DFT results

Crystal & Symmetry & experiment & Method & Mean atomic volume [A^3/atom] \\
\hline
Zn3BeSe4 & P-43m & - & DFT (r2SCAN) & 21 \\
Na2USe3 & C2/m, #12 & - & r²SCAN+rVV10 & 26 \\
CaHfPt2 & Fm-3m, #225 & - & DFT (r2SCAN) & 19 \\
Ca3Al2Si3O12 & Ia-3d & volume 10.40 Å³/atom (298 K, diffraction) & r²SCANh & 10 \\
Sc6Ru5 & Immm, #71 & - & DFT (r2SCAN) & 18 \\
CdI2-type hafnium(IV) telluride & - & - & rev-vdW-DF2 & 30 \\
ZrMn6Sn6 & P6/mmm & - & DFT (r2SCAN) & 19 \\
Nb3W & Fm-3m, #225 & - & DFT (r2SCAN) & 17 \\
A15 V3Ge & Pm-3n & volume 13.48 Å³/atom (diffraction) & DFT (r2SCAN) & 13 \\
monoclinic zinc molybdenum oxide & - & ZnMoO4 (P-1): volume 14.27 Å³/atom (diffraction) & r²SCAN+U & 11 \\
Bi3Mo2AsO12 & P1, #1 & - & DFT (r2SCAN) & 14 \\
orthorhombic bismuth chromite & - & BiCrO3 (C2/c): volume 11.77 Å³/atom (80 K, diffraction) & r²SCAN+U & 12 \\